Computed values

At the GGA-PBE level, Al2As3In4P3 (P3m1, #156) shows an E_f of -0.30 eV atom⁻¹.

According to GGA-PBEsol, LaScSi2O7 (C2) (remark: doubtful: it includes the strain energy of another functional's geometry) has an E_f of -3.24 eV atom⁻¹.

According to rev-vdW-DF2, NbSnTe4 (P-6m2, #187) has an E_f of -0.17 eV atom⁻¹.

According to WC, Ga5PAs4 (R3m) (remark: doubtful: it includes the strain energy of another functional's geometry) has an E_f of -0.34 eV atom⁻¹.

At the rSCAN level, MnPt (P4/mmm, #123) (remark: doubtful: it includes the strain energy of another functional's geometry) shows an E_f of -0.70 eV atom⁻¹.

According to GGA-PBE, PPbSbZn (Pmm2, #25) has an E_f of 0.05 eV atom⁻¹.

At the GGA-PBEsol level, C4NbTa2V (Pmm2, #25) shows an E_f of -0.59 eV atom⁻¹.

At the revPBE level, ordered In0.5Al0.5N (P3m1, #156) shows an E_f of -0.52 eV atom⁻¹.

At the PET-OMat-S+D3(BJ) (machine-learned potential) level, ordered GaSe0.5S0.5 (P-6m2, #187) shows an E_f of -0.63 eV atom⁻¹.

At the PBE+D2 level, MnSi (F-43m, #216) (remark: doubtful: it includes the strain energy of another functional's geometry) shows an E_f of 0.79 eV atom⁻¹. When MnSi (P213) is measured, the formation enthalpy is -58.8 kJ/mol (298 K).

At the PW91 level, Ge2PbTe3 (P-3m1, #164) (remark: doubtful: it includes the strain energy of another functional's geometry) shows an E_f of -0.17 eV atom⁻¹.

According to r²SCAN, As2Ga2InSb (P3m1, #156) has an E_f of -0.27 eV atom⁻¹.

At the GGA-PBE level, orthorhombic MgN2Si (remark: doubtful: it includes the strain energy of another functional's geometry) shows an E_f of -1.12 eV atom⁻¹.

According to SevenNet-0 (machine-learned potential), Pt3Ni3GeSi5 (Pm) has an E_f of -0.48 eV atom⁻¹.

At the GGA-PBE level, Zr3Mo2WN6 (P3m1) (remark: doubtful: it includes the strain energy of another functional's geometry) shows an E_f of -0.83 eV atom⁻¹.

According to LDA, TiSi (Fm-3m) has an E_f of -0.51 eV atom⁻¹. Measurements on TiSi (Pnma) find a formation enthalpy of -159 kJ/mol.

According to rev-vdW-DF2, BiO3Ru (P4mm, #99) has an E_f of -1.00 eV atom⁻¹.

According to GGA-PBE, Al4IrPt3 (R3, #146) (remark: doubtful: it includes the strain energy of another functional's geometry) has an E_f of -0.93 eV atom⁻¹.

At the LDA level, SeSnTe4Zn4 (R3m, #160) shows an E_f of -0.21 eV atom⁻¹.

At the SevenNet-l3i5 (machine-learned potential) level, RbCuTaN2 (P-4m2) shows an E_f of -0.24 eV atom⁻¹.

At the MS2 level, Hf2O8PbSi (P2, #3) shows an E_f of -2.70 eV atom⁻¹.

According to PBE+D4, BiITe (P2_1/c, #14) (remark: doubtful: it includes the strain energy of another functional's geometry) has an E_f of -0.45 eV atom⁻¹. Experiment gives BiITe (P3m1) a formation enthalpy of -82.58 kJ/mol (298 K, EMF data of Aliev and Babanly 2008).

According to PBE+U, CsF6KNi2 (P4/mmm, #123) has an E_f of -2.62 eV atom⁻¹.

According to PBE+rVV10L, CoFePt (Imm2, #44) (remark: doubtful: it includes the strain energy of another functional's geometry) has an E_f of -0.08 eV atom⁻¹.